Computed values

| Crystal | Space group | Case | Functional | Remark | Result | lab value |
|---|---|---|---|---|---|---|
| Nb2CBi2 | R-3m | - | r2SCAN+rVV10 | - | net magnetic moment 0.00 μB per atom | - |
| cadmium indium tin arsenide (CdIn2SnAs4) | I-42m | H_i | a hydrogen-like model (on r2SCAN's band mass) | a hydrogen-like estimate | defect's donor level, below the conduction-band bottom 0.00 eV; defect's deepest level, from the nearer band edge 0.00 eV | - |
| Pb2MoO5 | C2/m | - | r²SCAN | - | formation energy -1.80 eV per atom | formation enthalpy -1.651 eV/atom (298.15 K, solution calorimetry) |
| Al2YBO6 | P21/c | - | r²SCAN | - | shear modulus 104 GPa; Young's modulus 263 GPa | - |